DFT results

crystal	space group	case	method	remark	result	measured
delta-GaSe	P63mc	-	DFT-LDA	-	m$_{h}$* (harmonic average over directions) 0.163 m_e	GaSe (P63mc): hole mass = 1.17 m_e (film, 3 layers, in the basal plane, room-temperature ARPES)
ε-TiO	-	-	GGA-PBE	doubtful	density of states within about 0.2 eV of the Fermi energy 0.123 states/eV per atom	-
MgO (magnesium oxide)	-	slab model of the (10$\bar{1}$0) surface, around 12 angstroms thick, outermost magnesium swapped out for nickel	GGA-PBEsol	-	density of states within about 0.2 eV of the Fermi energy 0.307 states/eV per atom	-
(100) intermetallic HfTi$_{3}$ surface	Imm2, no. 44	d$_{slab}$ = 4.5 Å	revPBE	-	calculated energy band gap 0.00 eV	-
InSbSeTe$_{2}$	Pm, no. 6	-	PBEsol+D3	doubtful: it includes the strain energy of another functional's geometry	formation enthalpy -0.22 eV/atom	-
NbWS$_{4}$ (niobium tungsten sulfide)	P$\bar{6}$m2, no. 187	-	vdW-DF-C09	-	density of states within about 0.4 eV of the Fermi energy 0.363 states/eV per atom	-
In$_{2}$AsSb	R$\bar{3}$m, no. 166	As$_{Sb}^{×}$, supercell size: 28 atoms, reference: pure elements	MACE-MPA-0 (machine-learned potential)	-	E$_{f}$ -0.04 eV	-
Mo$_{4}$S$_{5}$Se$_{3}$	Pm, no. 6	Cl$_{S}$ (site 5 of 5), 10% Cl-doped	rev-vdW-DF2	-	calculated maximum gap around the Fermi energy 0.557 eV; calculated HOMO-LUMO energy gap ΔE$_{HL}$ 0.000 eV	-
BaSrOI$_{2}$	Ima2, no. 46	-	GGA-PBE	doubtful	m$_{h}$* (harmonic average over directions) 1.492 m_e	-
Ge	-	-	r²SCAN	-	Hill shear modulus 55.06 GPa; modulus of elasticity (Hill average) 131.3 GPa; elastic stiffness constant C$_{11}$ 125.7 GPa; elastic stiffness constant C$_{12}$ 43.92 GPa; elastic stiffness constant C$_{44}$ 67.23 GPa; Poisson's ratio (Voigt–Reuss–Hill average) 0.193	shear modulus = 52 GPa (300 K), Young's modulus = 133 GPa (single crystal, 298 K, whisker, along its axis), C11 = 128.9 GPa (single crystal, 300 K), C12 = 48.3 GPa (single crystal, 298 K, adiabatic), C44 = 66.66 GPa (single crystal, 298 K), Poisson's ratio = 0.28
In3Ga2P4As	R3m	-	DFT-LDA	doubtful: the gap is so narrow that the bands may be inverted	electron effective mass m* 0.03 m_e	-
ZrSn2SeS5	-	sheet	GGA-PBEsol	-	electron effective mass m* 0.60 m_e	-
(010) intermetallic TiTaAl$_{4}$ surface	Amm2, no. 38	d$_{slab}$ = 3.9 Å	GGA-PBE	-	density of states within about 0.2 eV of the Fermi energy 0.706 states/eV per atom	-
intermetallic YSc	P$\bar{6}$m2, no. 187	-	GGA-PBEsol	-	a-axis length 3.447 Å; lattice parameter c 5.316 Å; density ρ 4.064 g/cm³; mean distance to the closest neighbouring atom 3.321 Å; min. internuclear distance 3.321 Å	-
Sc5InO9	Cm	-	SevenNet-0 (machine-learned potential)	-	volume 11.7 Å^3/atom	-
rutile TiO$_{2}$	-	V$_{Ti}^{×}$, 24-atom supercell	PBE0	doubtful	calculated maximum gap around the Fermi energy 2.070 eV	undoped TiO2 (rutile, P42/mnm): band gap = 3.0 eV